Formula	Space group	System	Functional	Remark	Result	measured
diantimony trisulfide	C2/m, monoclinic	neutral V(S) center (2-fold site), calculated in a cell of 30 atoms	PBE+D3	-	calculated widest gap near the Fermi level 0.394 eV; calculated gap between filled and empty levels 0.394 eV	undoped Sb2S3 (Pnma): band gap = 1.62 eV
AlGaIn4As6	P1, triclinic	-	PBEsol0	-	calculated widest gap near the Fermi level 1.552 eV; calculated gap between filled and empty levels 1.552 eV	-
GaAlB2P4	P3m1, trigonal	-	r2SCAN	doubtful	calculated widest gap near the Fermi level 0.659 eV; calculated gap between filled and empty levels 0.659 eV	-
Mg3ZnO4	R-3m	neutral Mg-on-Zn antisite, 32-atom cell	PBE	-	calculated widest gap near the Fermi level 3.349 eV; calculated gap between filled and empty levels 3.349 eV	-
GeSi9	I-4	neutral Ge-on-Si antisite (site 2 of 3), 40-atom cell	r²SCANh	doubtful: the k-points may have missed a band edge, or a crossing of bands	calculated widest gap near the Fermi level 1.285 eV; calculated gap between filled and empty levels 1.285 eV	-
lithium nitrate	R-3c, rhombohedral	neutral V(Li) center, calculated in a cell of 30 atoms	r²SCAN+D4	-	calculated widest gap near the Fermi level 3.607 eV; calculated gap between filled and empty levels 0.000 eV	-
Zr3Si3N8	R3	-	HSE06	-	calculated widest gap near the Fermi level 3.684 eV; calculated gap between filled and empty levels 3.684 eV	-
monoclinic ZrO2	P21/c	-	r²SCAN0	-	calculated widest gap near the Fermi level 6.335 eV; calculated gap between filled and empty levels 6.335 eV	band gap = 5.5 eV
GeSi5	P3m1, trigonal	C(Ge) center (site 2 of 2), site fraction 1/6	HSE06@PBE	-	calculated widest gap near the Fermi level 1.070 eV; calculated gap between filled and empty levels 1.070 eV	-
GeSi3O8	C2, monoclinic	-	LAK	-	calculated widest gap near the Fermi level 5.450 eV; calculated gap between filled and empty levels 5.450 eV	-
germanium(II) sulfide	-	two-dimensional crystal	HSE06@PBE	-	calculated widest gap near the Fermi level 2.499 eV; calculated gap between filled and empty levels 2.499 eV	-
zinc-blende cadmium(II) telluride	-	I(Te) center, site fraction 1/16	PBEsol	doubtful	calculated widest gap near the Fermi level 0.622 eV	undoped CdTe (F-43m): band gap = 1.45 eV (298 K)